Computed values

Q: What does HSE06@PBE give for SnSi<sub>4</sub>Ge<sub>5</sub> [Imm2] (under biaxial strain of +2% in the (001) plane)?
A: The calculated minimum direct band gap is 0.846 eV.

Task: estimate the rev-vdW-DF2 result for SnBi<sub>4</sub>Te<sub>7</sub> [P-3m1] (under biaxial strain of +0.75% in the (0001) plane).
Answer: a-axis length 4.472 Å, lattice constant c 23.93 Å, ρ<sub>calc</sub> 7.405 g cm⁻³, mean nearest-neighbour distance 3.132 Å, shortest Bi nearest-neighbour distance 3.094 Å and distance from bismuth to the furthest atom in its first coordination sphere 3.288 Å
When unstrained SnBi4Te7 (P-3m1) is measured, a = 4.4, c = 23.981 Å (powder, X-ray diffraction).

Q: What does WC give for MgZnO<sub>2</sub> [P3m1] (under biaxial strain of -2.25% in the (0001) plane)?
A: The atomic volume is 12 Å³ per atom.

Q: What does SevenNet-l3i5 (machine-learned potential) give for TiCr2Si6 [C222]?
A: The E<sub>f</sub> is -0.4 eV atom⁻¹.

Task: estimate the PET-OMat-S (machine-learned potential) result for VMoAs2 [P3m1].
Answer: E<sub>f</sub> -0.3 eV atom⁻¹

Q: What does GW (G₀W₀@PBE) give for Ga<sub>5</sub>AlP<sub>4</sub>As<sub>2</sub> [Cm]?
A: The calculated minimum direct band gap is 2.217 eV.

Q: What does DFT-PBE give for ZnMnTe<sub>2</sub> [Pmmm] (under biaxial strain of +2.25% in the (010) plane)?
A: The magnetic moment is 0.0 μB per atom.

Task: estimate the DFT-PBE result for TiTaRu<sub>2</sub> [Fm-3m].
Answer: Poisson's ratio from the Hill-averaged bulk and shear moduli 0.357, aggregate compressional wave velocity V<sub>P</sub> 5.340 km s⁻¹, polycrystalline transverse sound velocity 2.515 km s⁻¹ and Debye temperature from elastic constants 339.3 K

Q: What does DFT-PBE give for Sr<sub>2</sub>ZrTiO<sub>6</sub> [P4/mcc] (remark: doubtful)?
A: The harmonic mean of the directional hole effective masses is 2.173 m0.

Task: estimate the DFT-PBEsol result for CdHgSeTe [R3m] (+0.5% uniaxial strain parallel to [0001]).
Answer: E<sub>strain</sub> 0.113 meV/atom and axial stress under uniaxial loading (tensile positive) 0.275 GPa

Task: estimate the rev-vdW-DF2 result for Zr<sub>2</sub>AlC MAX phase [P6<sub>3</sub>/mmc].
Answer: E<sub>f</sub> -0.7 eV atom⁻¹

Q: What does DFT-r2SCAN give for CdZnTe<sub>2</sub> [R3m]?
A: The frequency of the lowest Γ-point optical mode (negative values denote imaginary frequencies) is 35.91 cm⁻¹.

Q: What does rVV10 give for Ge3SiC2 [P3m1]?
A: The mean density of states in a window of roughly ±0.2 eV centred on E<sub>F</sub> is 0.297 states/eV per atom.

Q: What does DFT (LDA) give for Ga3AlN4 [P3m1] (+1% biaxial strain in the (0001) plane)?
A: The a-axis length is 3.171 Å, the lattice constant c is 10.15 Å, the ρ<sub>calc</sub> is 5.485 g cm⁻³, the mean nearest-neighbour distance is 1.920 Å, the shortest Ga nearest-neighbour distance is 1.933 Å and the distance from gallium to the furthest atom in its first coordination sphere is 1.946 Å.

Q: What does DFT-PBEsol give for CsSbF<sub>6</sub> [R-3] (remark: doubtful)?
A: The frequency of the lowest Γ-point optical mode (negative values denote imaginary frequencies) is 60.71 cm⁻¹.

Task: estimate the DFT-PBE result for LiAgGa<sub>2</sub> [Fm-3m].
Answer: mean density of states in a window of roughly ±0.2 eV centred on E<sub>F</sub> 0.308 states/eV per atom and mean Fermi speed 11.79 10⁵ m/s